In the lab, Ni (Fm-3m) shows a volume of 10.94 Å³/atom (diffraction). Calculations on nickel with optB88-vdW yield a mean atomic volume of 11 A^3/atom.
Calculations on CsTlF2 (P4/mmm) with PET-MAD-S 1.6 (machine-learned potential) yield a mean atomic volume of 25 A^3/atom.
Calculations on Co5Cu3 (Fmm2) (biaxially strained by -1% in the (010) plane) with DFT (PBEsol) yield a mean atomic volume of 11 A^3/atom.
Calculations on GaAlO3 (R3m) (biaxially strained by +2% in the (0001) plane) with PBE+D4 yield a mean atomic volume of 10 A^3/atom.
Calculations on MgCdZn2Te4 (Cm) with PET-OMAD-S (machine-learned potential) yield a mean atomic volume of 31 A^3/atom.
With PET-MAD-S 1.6 (machine-learned potential), we obtain for In7P6As (Cm) a mean atomic volume of 26 A^3/atom.
With DFT (LDA), we obtain for SnGeSb4Te8 (R-3m) (at 1.5 GPa) a mean atomic volume of 30 A^3/atom.
Calculations on Ca3TiCAs2 (P-6m2) with MACE-MPA-0 (machine-learned potential) yield a mean atomic volume of 23 A^3/atom.
Calculations on HfCo6Ge4Si2 (P-6m2) with DFT (r2SCAN) yield a mean atomic volume of 12 A^3/atom.
Calculations on Ti4CN3 (C2/m) (biaxially strained by -2% in the (010) plane) with DFT (PBE) yield a mean atomic volume of 9 A^3/atom.
Calculations on Lu2GdFe7Si2 (P6_3/mmc) with PBE+U yield a mean atomic volume of 15 A^3/atom.
Calculations on Sr2TiRuO6 (P4/mmm) (under uniaxial strain of -3% in the [100] direction) with SevenNet-l3i5 (machine-learned potential) yield a mean atomic volume of 12 A^3/atom.